BBa3O3Sb (space group P63/mmc) was studied in PBEsol (remark: without LO-TO splitting), where its ω_max(Γ) equals 1176 cm^-1.

CaO8P2Sn (space group C2/m) was studied in MACE-MPA-0 (machine-learned potential) (remark: without LO-TO splitting), where its ω_max(Γ) equals 1152 cm^-1.

18R-SZn (space group R3m) was studied in r2SCAN (remark: without LO-TO splitting), where its ω_max(Γ) equals 341 cm^-1. When SZn (F-43m) is measured, the highest zone-centre phonon is 278 cm⁻¹ (at 16 K, by Raman scattering).

Within LDA, HgZnS2 (space group Pmn21) (remark: without LO-TO splitting) is found to have an ω_max(Γ) of 336 cm^-1.

Within HSE06, ordered CdS0.25Se0.75 (space group Pm) (remark: without LO-TO splitting) is found to have an ω_max(Γ) of 260 cm^-1.

Within r2SCAN, Al2B (space group P-3m1) (remark: without LO-TO splitting) is found to have an ω_max(Γ) of 1068 cm^-1.

Within MACE-MPA-0 (machine-learned potential), MgPbZnSe3 (space group P3m1) (on the lattice of MgHgZnSe3) (remark: without LO-TO splitting) is found to have an ω_max(Γ) of 296 cm^-1.

Within PET-OMAD-S (machine-learned potential), ordered KNa0.5Li0.5ZnSe2 (space group C222) (remark: without LO-TO splitting) is found to have an ω_max(Γ) of 395 cm^-1.

Within PET-OMat-S (machine-learned potential), Ag2SrZr (space group P4/mmm) (remark: without LO-TO splitting) is found to have an ω_max(Γ) of 137 cm^-1.

Within PBEsol, AgH2I4Rb (space group I222) (remark: without LO-TO splitting) is found to have an ω_max(Γ) of 857 cm^-1.

CaO3Sn (space group R-3) was studied in r2SCAN (remark: without LO-TO splitting), where its ω_max(Γ) equals 623 cm^-1.

Within r2SCAN, AlCa3O (space group Pm-3m) (ε = +1% along [110], all other strain components zero) (remark: without LO-TO splitting) is found to have an ω_max(Γ) of 288 cm^-1.

Within r2SCAN+D3(BJ), LuSb2O4Cl (space group P4/mmm) (+2.4% biaxial strain in the (100) plane) (remark: without LO-TO splitting) is found to have an ω_max(Γ) of 574 cm^-1.

Mn2N (space group P63/mmc) was studied in r2SCAN (remark: without LO-TO splitting), where its ω_max(Γ) equals 580 cm^-1.

ordered Cd0.2Hg0.6Zn0.2Te (space group R3m) was studied in PET-OMat-S (machine-learned potential) (remark: without LO-TO splitting), where its ω_max(Γ) equals 167 cm^-1.

NbV3C4 (space group Pmm2) was studied in HSE06 (remark: without LO-TO splitting), where its ω_max(Γ) equals 717 cm^-1.

Within PET-OMAD-S (machine-learned potential), Al4Ga3Y2Zn (space group P-4m2) (remark: without LO-TO splitting) is found to have an ω_max(Γ) of 367 cm^-1.

HfMo2Ti2 (space group R-3m) was studied in MACE-MPA-0 (machine-learned potential) (remark: without LO-TO splitting), where its ω_max(Γ) equals 230 cm^-1.

Within r2SCAN+rVV10, Pt4S3Se3Te2 (space group P3m1) (on the lattice of Hf4S3Se3Te2) (remark: without LO-TO splitting) is found to have an ω_max(Γ) of 308 cm^-1.

Within PET-OMAD-S (machine-learned potential), AgAs3Au4Ba2 (space group P-4m2) (remark: without LO-TO splitting) is found to have an ω_max(Γ) of 192 cm^-1.

HfO3Sr (space group R-3) was studied in r2SCAN (remark: without LO-TO splitting), where its ω_max(Γ) equals 665 cm^-1.

SSc2Se2 (space group C2/m) was studied in r2SCAN (remark: without LO-TO splitting), where its ω_max(Γ) equals 323 cm^-1.

Within PBEsol, CoMo4Nb (space group Cmm2) (remark: without LO-TO splitting) is found to have an ω_max(Γ) of 273 cm^-1.

As2SSe2 (space group R-3m) (-1.5% biaxial strain in the (0001) plane) was studied in rVV10 (remark: without LO-TO splitting), where its ω_max(Γ) equals 254 cm^-1.